Computed values

Crystal, Space group, Method, Remark, ω_max(Γ) [cm^-1], experimental value
boron nitride (BN), P-6m2, DFT-LDA, without LO-TO splitting, 1419, "BN (hexagonal, AA' stacking, P63/mmc): highest zone-centre phonon 1366 cm⁻¹ (Raman spectroscopy)"